HSE12s gives triclinic BrCl₅GaGeNa (space group P1, triclinic) a calculated electronic band gap of 3.43 eV. r²SCAN gives YHfNO2 (space group I212121) (on the lattice of ScHfNO2) a calculated electronic band gap of 2.78 eV. HSE06 gives Fr2BaSrF6 (space group Fm-3m) (-2% biaxial strain in the (111) plane) (remark: doubtful: the cell may not be fully relaxed) a calculated electronic band gap of 7.42 eV. optB88-vdW gives orthorhombic AuBr₂Cl₂K₂ (space group Cmmm, orthorhombic) (remark: doubtful: a missing or small moment may come from starting with too little spin, or none) a calculated electronic band gap of 0.00 eV. HSEsol predicts that orthorhombic Ti₃Zr (space group Cmmm, orthorhombic) has a calculated electronic band gap of 0.00 eV. Measurements on Ti0.75Zr0.25 (alloy, α (hcp), P63/mmc) find a band gap of 0 eV (a metal, no gap). mTASK gives tetragonal BiGa₂P (space group P-4m2, tetragonal) a calculated electronic band gap of 0.00 eV. HSE06 gives trigonal AsIn₂N (space group P3m1, trigonal) (under biaxial strain of +3% in the (10-10) plane, other dimensions fixed) a calculated electronic band gap of 0.00 eV. HSE06 predicts that tetragonal AgCd₂GaTe₄ (space group I-42m, tetragonal) ((001) plane strained biaxially by +0.5%) has a calculated electronic band gap of 1.32 eV. TPSS predicts that monoclinic Al₄N₃P (space group Pm, monoclinic) ((001) plane strained biaxially by +3%) has a calculated electronic band gap of 0.69 eV. r²SCAN+rVV10 predicts that monoclinic S₅Sr₆Te (space group C2/m, monoclinic) has a calculated electronic band gap of 2.55 eV. HISS+SOC predicts that Al3PSb2 (space group P3m1) has a calculated electronic band gap of 0.79 eV. r²SCAN predicts that WC-type tantalum carbide (space group P-6m2, hexagonal) (under +3.38% shear between [11-20] and [1-100]) has a calculated electronic band gap of 0.00 eV. LDA predicts that Ag2GaAl2 (space group P-3m1) (on the lattice of Pd2GaAl2) has a calculated electronic band gap of 0.00 eV. B3PW91 gives monoclinic AgBr₈CuGa₂ (space group C2, monoclinic) (at p = 4.5 GPa) a calculated electronic band gap of 3.73 eV. r²SCAN gives Mg2SnPbPAs3 (space group P1) a calculated electronic band gap of 0.65 eV. HSE06 predicts that hexagonal AuLaSn (space group P6₃mc, hexagonal) ((0001) plane strained biaxially by +1%) has a calculated electronic band gap of 0.00 eV. r²SCAN gives tetragonal Pb₃S₄Zn (space group P4/mmm, tetragonal) a calculated electronic band gap of 0.57 eV. HSE12s+SOC predicts that tetragonal Mg₂Zn (space group I4/mcm, tetragonal) has a calculated electronic band gap of 0.00 eV. HSE12s+SOC predicts that trigonal Al₈YZr₃ (space group P3m1, trigonal) has a calculated electronic band gap of 0.00 eV. M08-SO predicts that cubic LiPRuTi (space group F-43m, cubic) has a calculated electronic band gap of 4.18 eV. r²SCAN50 gives orthorhombic Al₃AsP₂ (space group Pmm2, orthorhombic) a calculated electronic band gap of 4.08 eV. GW (G₀W₀@r²SCAN) gives InGa4N5 (space group I-4m2) a calculated electronic band gap of 2.10 eV. Measurements on InGa4N5 (alloy, P63mc) find a band gap of 2.66 eV (film, 45 nm, band-edge photoluminescence peak). HSE06 gives hexagonal Ni₅Ta (space group P-62m, hexagonal) (-4.5% axial strain in the [0001] direction) a calculated electronic band gap of 0.00 eV. HSE12 predicts that orthorhombic CaMg₄Sn₂SrZn₂ (space group Amm2, orthorhombic) has a calculated electronic band gap of 0.00 eV. HSE06 gives LiZrIrNi (space group F-43m) a calculated electronic band gap of 0.00 eV. r²SCAN predicts that tetragonal Ag₂AuHf (space group I4/mmm, tetragonal) (using the TiAg₂Au cell parameters) (remark: doubtful: it relaxed to a cell whose proportions differ from the given one's by over 8%) has a calculated electronic band gap of 0.00 eV. HSE06 predicts that orthorhombic NbRh₅ (space group Cmmm, orthorhombic) (under biaxial strain of +2.4% in the (001) plane, other dimensions fixed) has a calculated electronic band gap of 0.00 eV. HSE03 gives La4Al2O (space group I4/mmm) (on the lattice of La4Ga2O) a calculated electronic band gap of 0.00 eV. HSE06 predicts that orthorhombic Nb₅Sn (space group Cmmm, orthorhombic) has a calculated electronic band gap of 0.00 eV. LDA predicts that tetragonal CCaFe (space group P4/nmm, tetragonal) has a calculated electronic band gap of 0.00 eV. MS2 predicts that Nb2TaMo4 (space group R3m) has a calculated electronic band gap of 0.00 eV. r²SCAN gives monoclinic Cu₂Ga₂STe₃ (space group C2, monoclinic) (under +5.4% shear between [100] and [010]) a calculated electronic band gap of 0.68 eV.